Calculated properties

When substitutional Ga on the Cd site in tetragonal MgCdZn₂O₄ in I-4, #82 (1/5 substitution) is calculated with hybrid DFT (HSE06), the calculated largest gap near EF is 2.326 eV and the calculated energy of the lowest unoccupied state relative to the highest occupied state is 0.000 eV. When rhombohedral Pb₂HfSnO₆ in R3, #146 is calculated with DD-PBE0, the calculated largest gap near EF is 4.333 eV and the calculated energy of the lowest unoccupied state relative to the highest occupied state is 4.333 eV. When Sb substituting for Si (site 3 of 3) in Sn3Si5Ge8 in I-4 (1 in 10) is calculated with hybrid DFT (HSE06), the calculated largest gap near EF is 0.544 eV and the calculated energy of the lowest unoccupied state relative to the highest occupied state is 0.000 eV. We ran hybrid DFT (HSE06) on substitutional W on the Ga site in α-gallia in R-3c, #167 (1/16 substitution) and found that its calculated largest gap near EF is 3.633 eV, its calculated energy of the lowest unoccupied state relative to the highest occupied state is 0.788 eV, its net μ_spin per cell is 3 μ_B and its largest single-site spin moment (m_max) is 2.319 μ_B. In the lab, undoped Ga2O3 (α, corundum, R-3c) shows a band gap of 5.1 eV. We ran hybrid DFT (HSE06) on substitutional Zn on the Si site (site 1 of 2) in keatite (silicon dioxide) (1/12 substitution) and found that its calculated largest gap near EF is 4.112 eV, its calculated energy of the lowest unoccupied state relative to the highest occupied state is 2.267 eV, its net μ_spin per cell is 2 μ_B and its largest single-site spin moment (m_max) is 0.416 μ_B. Experimentally, undoped SiO2 (P3121) has a band gap of 8.6 eV (XPS valence edge plus core-level electron energy loss onset). When a neutral missing Se atom (site 2 of 5) in trigonal In₇GaTe₃Se₅ in P3m1, #156 (48-atom supercell) is calculated with HSE06+D3(BJ), the calculated largest gap near EF is 0.707 eV and the calculated energy of the lowest unoccupied state relative to the highest occupied state is 0.707 eV. When substitutional Sn on the P site in tetragonal ZrP₂S₆ in P4₂/m, #84 (1/8 substitution) is calculated with hybrid DFT (HSE06), the calculated largest gap near EF is 2.388 eV and the calculated energy of the lowest unoccupied state relative to the highest occupied state is 0.000 eV. When Hg substituting for Zn in ZnTe in P6422 (3.7% Hg) is calculated with M06-SX (remark: doubtful: the k-mesh, or the interpolation on it, may be too coarse), the calculated largest gap near EF is 1.362 eV and the calculated energy of the lowest unoccupied state relative to the highest occupied state is 1.362 eV. Measurements on undoped ZnTe (cubic, F-43m) find a band gap of 2.28 eV (300 K, direct).